derived from AMSET without the carriers' screening of phonons (r²SCAN's bands fitted to HSE06's, with spin-orbit coupling), and from the phonons' Boltzmann equation (r²SCAN) run on GaInCu2O4 in P-3m1 finished: p-type zT_max at 600 K with κ_lat extrapolated from 300 K = 0.123
Boltzmann equation in r²SCAN+rVV10 run on Ga2Cu2TeSe3 in C2 finished: off-diagonal fraction κOD/κL at 300 K (BTE, r2SCAN) = 1.00 %, lattice thermal conductivity anisotropy ratio κ_max/κ_min at 300 K (BTE, r2SCAN) = 1.16, lowest principal lattice thermal conductivity at 300 K from the phonon Boltzmann equation with r2SCAN force constants = 7.06 W/(m·K), average phonon linewidth-to-frequency ratio at 300 K from the Boltzmann transport equation with r2SCAN = 1.70 %, isotropic average of the lattice thermal conductivity tensor at 300 K (Boltzmann transport, r2SCAN meta-GGA) = 7.74 W/(m·K)
r²SCAN run on Pd8Co3 (112) surface in C2/m finished: work function = 4.77 eV
r²SCAN+rVV10 run on Cs6PbSe4 in P63mc finished: mass density = 4.66 g cm⁻³, energy above the convex hull of competing phases = -22 meV atom⁻¹, energy of cohesion = 2.94 eV/atom
GGA-PBEsol run on AlB2-type VB2 in P6/mmm finished: smallest principal value of the phonon-limited resistivity tensor at 300 K = 6.16 μΩ cm, electrical resistivity anisotropy ratio (max/min) = 1.33, phonon-limited electrical resistivity at 77 K from the Ziman formula = 0.28 μΩ cm, phonon-limited TCR at 300 K = 0.497 % per K, electron mean free time in the Drude model at 300 K = 17.4 fs, Drude plasma frequency ωp from PBEsol = 6.18 eV
r²SCAN run on trigonal Ti2C in R-3m, NSP calculation finished: bulk modulus B = 142 GPa
r²SCAN run on GaCo6Mn5 in P-3m1 finished: bulk modulus B = 185 GPa
r²SCAN run on Cd3Ni2Dy2 (111) surface in Cmmm, NSP calculation finished: work function = 3.68 eV
r²SCAN run on ZnCaGe2 in P-3m1, spin-orbit: if heavy finished: α²F-weighted log-average phonon energy from r2SCAN, including any correction for SOC = 11.3 meV, clean-limit London penetration depth (r2SCAN, with any spin-orbit correction) = 60 nm, intrinsic coherence length ξ0 (r²SCAN, SOC-corrected where applicable) = 3487 nm, λep⟨(ħω)²⟩ in r²SCAN, including any correction for spin–orbit coupling = 94 meV²
r²SCANh run on ScRbO2 in P63/mmc (remark: without LO-TO splitting) finished: highest Γ-point phonon frequency = 613 cm⁻¹
r²SCAN run on Hg2GeSe4 in I-4 finished: average volume per atom = 27.2 Å³ per atom [measured: volume = 25.87 Å³/atom (150 K, diffraction)]
Boltzmann equation in the hybrid HSE06 run on Sr2OTe in P4/nmm, temperature: 300 finished: HSE06-BTE ⟨κl⟩ at 300 K = 3.53 W/(m·K), HSE06 Boltzmann-transport lattice thermal conductivity κl along the poorest-conducting direction at 300 K = 2.72 W/(m·K), ratio of maximum to minimum directional lattice thermal conductivity at 300 K from the Boltzmann transport equation with HSE06 = 1.44, HSE06-BTE average phonon linewidth normalized by frequency at 300 K = 2.31 %, fractional contribution of the wave-like channel to κph at T = 300 K (BTE, HSE06 force constants) = 4.45 %